Simulation summary

* tetragonal Rb$_3$KNa$_2$P$_2$ in P-4m2: r2SCAN+rVV10 formation energy per atom -0.3 eV/atom
* trigonal Ba$_2$SbAs in P31m: r2SCAN formation energy per atom -1.3 eV/atom
* CaCoSi2O6 in C2/c: r2SCAN+U average volume per atom 11 A^3/atom [lab value: volume = 11.09 Å³/atom (diffraction)]
* monoclinic LiCoPO$_4$ in Pc, element: Li: PBE+U calculated E$_g$ (Li fully extracted) 1.12 eV
* rhombohedral CsIO$_3$ in R3m: HSE06 calculated direct band gap 4.30 eV [lab value: band gap = 4.2 eV (powder)]
* Hf3Co4CuB2 in #127: r2SCAN formation energy per atom -0.4 eV/atom
* tetragonal ZnSiAs$_2$ in P-4m2: r2SCAN average volume per atom 21 A^3/atom
* cubic CaCu$_3$Al$_4$O$_{12}$ in Im-3: r2SCAN G-modulus 126 GPa, Young's modulus 318 GPa
* monoclinic NaCu$_2$InI$_6$ in Pm: r2SCAN+rVV10 formation energy per atom -0.6 eV/atom
* hexagonal Cs$_3$Th$_2$Cl$_9$ in P6$_3$/mmc: r2SCAN+rVV10 average volume per atom 33 A^3/atom
* MgAl2Se4 in R-3m: HSEsol calculated direct band gap 2.07 eV, density ρ 3.89 g/cm³, formation energy ΔE$_{cp}$ relative to the most competing phases 30 meV per atom
* hexagonal LiSrP in P6$_3$/mmc: HSEsol formation energy per atom -1.1 eV/atom
* CaAlSiN3 in Cc: an estimate of Eu²⁺'s light (r2SCAN+U ΔSCF and a learned potential's force constants) predicted Stokes shift ΔS for Eu²⁺ 0.27 eV, estimated Eu²⁺ emission bandwidth at 300 K 220 meV
* Heusler Ru$_2$FeSn: r2SCAN formation energy per atom -0.1 eV/atom
* Ca3Au in Pnma: r2SCAN formation energy per atom -0.5 eV/atom
* LiPO3 in Pbcn: HSE06 average volume per atom 11 A^3/atom [lab value: LiPO3 (P21/c): volume = 11.91 Å³/atom (diffraction)]